DFT results

Task: estimate the r2SCAN+rVV10 result for BaAs$_2$Te$_2$Se$_6$ (space group No. 2).
Answer: volume per atom 30.3 Å^3/atom

Task: estimate the r2SCAN+rVV10 result for Ca3Sb2 (space group Pnma).
Answer: ratio of bulk modulus to shear modulus 1.58, v$_l$ 4.37 km/s, shear wave velocity 2.56 km/s, Debye sound velocity v$_D$ 2.84 km/s, θ$_{Debye}$ 267 K and minimum lattice thermal conductivity 0.53 W m-1 K-1

Task: estimate the r2SCAN result for ScAu2In (space group P4/mmm).
Answer: ε″ (interband, 3 eV) 13 and ε″ (interband, 5 eV) 7.4

Task: estimate the r2SCAN result for Ni2HfSi (space group P63/mmc).
Answer: volume per atom 13.5 Å^3/atom

Task: estimate the r2SCAN result for Ca$_8$PtZn$_2$ (space group No. 8).
Answer: platinum 5d occupation number per atom 9.5, occupied Pt 5d band centre relative to E$_F$ -3.24 eV, zinc 3d occupation number per atom 10 and occupied Zn 3d band centre relative to E$_F$ -7.25 eV

Task: estimate the r2SCAN+rVV10 result for ordered Ga$_{0.5}$Al$_{0.5}$Te (space group No. 62).
Answer: B$_0$ 28 GPa

Task: estimate the HSE06 result for LiAc(CO$_3$)$_2$ (space group No. 15).
Answer: computed band gap 7.19 eV

In the lab, LaSeF (P4/nmm) shows a band gap of 2.3 eV (powder, diffuse reflectance).
Q: What does HSE06 give for LaSeF (space group P63/mmc)?
A: The computed minimum vertical gap between the valence and conduction bands is 3.46 eV, the computed band gap with SOC is 2.94 eV and the computed lowest direct bandgap including spin-orbit interaction is 3.40 eV.

Q: What does r2SCAN+U shifted to the HSE06 gap give for La3Al2CrO9 (space group P-3m1)?
A: The direct-transition absorption onset at α = 1 × 10⁴ cm⁻¹ is 4.59 eV, the computed absorption edge offset above E$_g$ is 0.62 eV, the direct-transition absorption onset at α = 10 × 10⁴ cm⁻¹ is 4.98 eV, the α$_{dir}$(589 nm) is 0.00 per μm and the ideal PCE at 0.5 μm absorber thickness (direct transitions only) is 0.0 %.

Task: estimate the r2SCAN result for Ba$_4$LaIn$_5$ (space group No. 123) (remark: metallic, and in good metals electrons carry most of the heat).
Answer: ratio of bulk modulus to shear modulus 1.76, v$_l$ 2.94 km/s, shear wave velocity 1.67 km/s, Debye sound velocity v$_D$ 1.86 km/s, θ$_{Debye}$ 166 K and minimum lattice thermal conductivity 0.31 W m-1 K-1

Task: estimate the r2SCAN result for K$_2$LiAsO$_4$ (space group No. 12).
Answer: Li-site V$_{zz}$ 0.122 ×10²¹ V/m², η of the EFG at Li 0.02, absolute value of the nuclear quadrupole coupling constant of lithium 0.118 MHz, maximum lithium nuclear quadrupole resonance (NQR) frequency 0.059 MHz, As-site V$_{zz}$ -1.10 ×10²¹ V/m² and η of the EFG at As 0.11

Q: What does r2SCAN give for YPd9Al2 (space group P4/mmm)?
A: The density of states at the Fermi energy is 0.63 per eV per atom.